According to B3LYP, orthorhombic CsGdHgSe3 (space group Cmcm) has a computed band gap of 2.60 eV. When CsGdHgSe3 (Cmcm) is measured, the band gap is 2.53 eV (orthorhombic, single crystal, (001) face).
At the vdW-DF-cx level, tetragonal zircon BiVO4 shows an elastic constant C33 of 276 GPa, an elastic constant C44 of 35.8 GPa and an elastic constant C66 of 8.8 GPa.
At the r2SCAN+rVV10 level, wurtzite CdS shows an electronic permittivity of 5.42. As measured, it has an electronic permittivity of 5.2.
At the HSE06+D3 level, trigonal CaMg2Bi2 (space group P-3m1) shows a lattice constant a of 4.654 Å and a lattice constant c of 7.501 Å. Measurements on it find a = 4.73, c = 7.68 Å (diffraction).
At the optB86b-vdW level, orthorhombic BaLa2In2Se7 (space group Pbam) shows a lattice constant a of 12.119 Å, a lattice constant b of 12.923 Å and a lattice constant c of 4.206 Å.
According to optB86b-vdW, cubic Laves phase GdAl2 has an elastic constant C33 of 166 GPa, an elastic constant C44 of 58.8 GPa and an elastic constant C66 of 58.8 GPa. In experiments on GdAl2 (Fd-3m), the C44 is 64.61 GPa (4 K, measured elastic constants).
According to BLYP, cubic ScF3 (space group Pm-3m) has a lattice constant a of 4.088 Å. In the lab, it shows a = 4.01 Å (cubic, A-site-vacant perovskite).
According to AM05, senarmontite (Sb2O3) has a lattice constant a of 11.301 Å. In the lab, it shows a = 11.108 Å (alpha, cubic senarmontite, 20 K, powder neutron diffraction).
At the hybrid DFT (HSE06) level, orthorhombic IrSe2 (space group Pnma) shows a computed band gap of 0.77 eV. In experiments on it, the optical gap is 1.0 eV (298 K, approximate).
At the LAK level, Ba3Ta2Se9 (space group P21/c) shows a lattice constant a of 7.553 Å, a lattice constant b of 12.764 Å, a lattice constant c of 18.020 Å and a cell angle β of 97.43 degrees. Experiment gives it a = 7.358, b = 12.374, c = 17.593 Å (monoclinic Ba3TM2Se9 type, 273 K, single-crystal XRD, on the paper's own axes).
According to MS2, triclinic LiSrAl3N4 (space group P-1) has a volume of 11.4 Å³ per atom.
According to PBE+U, WOCl4 (space group I4) has a highest phonon at Γ with LO-TO splitting of 882 cm⁻¹.